Formula  Symmetry  Functional  Compression modulus [GPa]  experimental value
Cd2HgS3  Imm2  Stillinger-Weber (force field)  63  -
Sc$_{3}$MoN  Pm$\bar{3}$m, cubic  PET-OMat-S (machine-learned potential)  113  -
MgAg  P3m1, trigonal  SevenNet-0 (machine-learned potential)  56  MgAg (beta', Pm-3m): bulk modulus 67.6 GPa (single crystal, 150 K, from single-crystal elastic constants)
diamond-cubic Ge  Fd-3m  DFT-LDA  73  bulk modulus 77 GPa (diamond cubic)